In experiments on NaPN2 (I-42d), the volume is 10.78 Å³/atom (diffraction). DFT-r2SCAN predicts that chalcopyrite NaPN2 (space group I-42d) has a mean atomic volume of 10.7 A^3/atom. DFT-r2SCAN predicts that A15 Nb3Ir(110) surface has a work function of 3.96 eV. DFT-r2SCAN gives Ag2HgSiS4 (space group I-42m, No. 121) a mean atomic volume of 22.4 A^3/atom. Boltzmann equation in r²SCAN, with Sb's mass set to 209 gives PbSb2O6-type CaSb2O6 (space group P-31m) (temperature: 300, mass of: Sb, mass: 209.0) a r2SCAN Boltzmann-transport lattice thermal conductivity κ_lat at 300 K, averaged over x, y and z, with the mass of one element artificially changed of 11.53 W/m·K, a lattice thermal conductivity along the most conductive direction at 300 K (BTE, r2SCAN, atomic mass of one element changed) of 14.41 W/m·K, a smallest principal component of the lattice thermal conductivity tensor at 300 K from the Boltzmann transport equation with r²SCAN and a modified mass for one element of 5.77 W/m·K, a lattice thermal conductivity anisotropy κ_max/κ_min at 300 K with one element's mass changed (BTE, r2SCAN) of 2.50, a κ_lat (avg., isotopically pure, 300 K, r2SCAN-BTE, mass of one element modified) of 11.68 W/m·K and a mean phonon Γ/ω at 300 K (r2SCAN BTE, atomic mass of one species altered) of 0.90 %. r²SCAN, from the Fermi surface predicts that HfZr2O (space group Pnna, No. 52) has an average unscreened plasma frequency of 2.86 eV. isotropic Eliashberg theory in r²SCAN gives Ho7S8 (space group Fm-3m, No. 225) a Tc obtained from the isotropic Eliashberg equations with the r²SCAN functional of 0.3 K. r²SCAN+rVV10 gives Zn2VO4 (space group Imma) a max. atomic moment of 0.77 μ_B, a saturation magnetisation μ_0M_s of 0.00 T and an energy change from FM to the most stable non-FM ordering of -18 meV per magnetic atom. DFT-r2SCAN predicts that RbPrTe4 (space group P4/nbm, No. 125) has a crystal density of 5.41 g cm⁻³ and a formation energy with respect to competing phases of -2 meV atom⁻¹.